First-principles data

crystal, space group, system, theory, result, experimental value
monoclinic Co3 Ge2 Ru1 Si2, Cm, (001) plane strained biaxially by -3%, DFT (PBE), mean density of states in a window of roughly ±0.2 eV centred on E_F 0.602 states/eV per atom; strain energy per atom 20.91 meV atom⁻¹; mean in-plane stress σ_∥ (positive = tensile) -8.270 GPa, -
B2 TiRu, Pm-3m, -, LDA+SOC, V/N 13.8 Å^3/atom, volume 14.47 Å³/atom (diffraction)
rock-salt NaI, -, (111) plane strained biaxially by +0.5%, DFT (PBEsol), average electron effective mass 0.26 m_0, -
hexagonal Ba1 Hf1 O9 Si3, P6̄c2, (0001) plane strained biaxially by +1.6%, r2SCAN meta-GGA, lattice parameter along the a axis 6.872 Å; cell length c 9.884 Å; mass density 4.470 g cm⁻³; average nearest-neighbor distance 1.739 Å; shortest Ba–neighbor distance in the first coordination shell 2.823 Å; maximum first-shell bond length around barium 2.823 Å, "unstrained Ba1 Hf1 O9 Si3 (P-6c2): a = 6.773, c = 10.005 Å (diffraction)"